DFT results

(010) baddeleyite-type NbNO surface (space group P2_1/c, No. 14), thickness t = 7.5 Å by PBEsol => electron affinity χ 2.3 eV
cubic indium phosphide (space group F-43m, No. 216), v_P⁰ defect, 32-atom simulation cell by PBE (remark: doubtful) => net μ_spin per cell 0.323 Bohr magnetons, max. atomic spin moment m_s 0.013 Bohr magnetons
Co2Pd (space group P-3m1), (11-20) surface, 6.6 Å film by LDA => net magnetization 1.3 μB/atom
(11-20) CoPdNi surface (space group P3m1, No. 156), thickness t = 5.3 Å by PBE => DOS within ~0.2 eV of E_F 1.251 states/eV per atom, near-E_F spin polarization -77.78 %, max. atomic spin moment m_s 2.004 Bohr magnetons
TiNiGe2, (110)-oriented slab, ~10 Å thick, indexed on the ordered crystal's axes, outermost Ni replaced by Ir by PBE => E_vac − E_F 4.5 eV
1T-TiSSe by rev-vdW-DF2 => formation energy -1.3 eV/atom
CdZnAl4O8 (space group F-43m, No. 216) by LDA => calculated largest gap near E_F 3.215 eV, calculated HOMO-LUMO gap 3.215 eV
Sn4S7Se (space group R3m, No. 160), S_Sn⁰ defect (next to 5 S and 1 Se), 24-atom simulation cell by r2SCAN => calculated largest gap near E_F 1.091 eV, calculated HOMO-LUMO gap 1.091 eV
CsRb3IrCuC4 (space group P3m1), (11-20) surface, 5.5 Å film by PBEsol => calculated band gap 0.4 eV
PdNiGeSi (space group P21/m), (001) surface, 18.0 Å film by r2SCAN+rVV10 => E_vac − E_F 4.7 eV
LaB6 (space group Pm-3m) by PBE => DOS within ~0.4 eV of E_F 0.114 states/eV per atom
(11-20) FeCoSi4 surface (space group R-3m, No. 166), thickness t = 7.6 Å by PBEsol (remark: doubtful) => DOS within ~0.2 eV of E_F 0.664 states/eV per atom
Nb2CN (space group P4/mmm), (110) surface, 8.8 Å film by PET-OMAD-S (machine-learned potential) => surface energy γ 1.2 J/m²
InSn (space group P4/mmm, No. 123) by MACE-MPA-0 (machine-learned potential) (remark: doubtful: it relaxed to a cell whose proportions differ from the given one's by over 8%) => average volume per atom 27 A^3/atom
Al2InGaO6 (space group R3, No. 146) by B3LYP => calculated band gap 5.2 eV
HfS2 (hafnium disulfide), Sb_S defect in a sheet, 7.14% Sb doping by PBE (remark: doubtful) => net μ_spin per cell 1 Bohr magnetons
Nb3Mo3Al2C4 (space group P-3m1, No. 164), Ti_Mo defect (6-fold site), 11.1% Ti doping by r2SCAN => DOS within ~0.4 eV of E_F 0.405 states/eV per atom
AlB2-type zirconium diboride, Ta_Zr defect, 1 out of 8 by r2SCAN => substitution energy 1.1 eV
ferroelectric orthorhombic zirconia by HSE06 => calculated band gap 5.5 eV [lab value: ZrO2 (phase not stated): band gap = 5.8 eV (indirect)]
In2SeS, v_S⁰ defect in a sheet, 36-atom host supercell, chemical potentials taken from the elemental phases by PBE+D3 (remark: doubtful: it includes the strain energy of another functional's geometry) => ΔE_f 2.4 eV
GaSe (gallium selenide), ultrathin sheet by PBE => ionization potential (IP) 5.5 eV
CoSe (cobalt(II) selenide) (space group P4/nmm, No. 129), ultrathin sheet, 3 monolayers by PBE+D3(BJ) => cleavage energy 0.7 J/m²
CaZrO3 (calcium zirconate) (space group P3m1, No. 156) by PBEsol (remark: doubtful: it includes the strain energy of another functional's geometry) => formation energy -3.3 eV/atom [lab value: CaZrO3 (Pnma): formation enthalpy = -1767 kJ/mol (298 K, Kubaschewski's thermochemical tables)]
rhombohedral graphite (C) (space group R-3m), under -0.75% of biaxial strain in the (0001) plane by GFN1-xTB (tight binding) => calculated HOMO-LUMO gap 0.046 eV